DFT results

Formula & Symmetry & System & Functional & Remark & Mean atomic volume [Å^3/atom] & experimental value \\
\hline
Cu2CdSiSTe3 & Cm & - & r²SCAN & - & 25.5 & - \\
γ-H$_4$NBr & P4/nmm, #129 & +0.75% uniaxial strain along [100] & r²SCAN+D3(BJ) & - & 10.9 & unstrained H4NBr (P4/nmm): volume = 11.70 Å³/atom (diffraction) \\
MnCr$_2$S$_4$ & P$\bar{1}$, #2 & - & PET-OMat-S (machine-learned potential) & doubtful & 17.6 & MnCr2S4 (Fd-3m): volume = 18.45 Å³/atom (diffraction) \\
ordered CaMgSi$_{0.5}$Ge$_{0.5}$ & Pmc2$_1$, #26 & - & HSE06 & - & 23.1 & - \\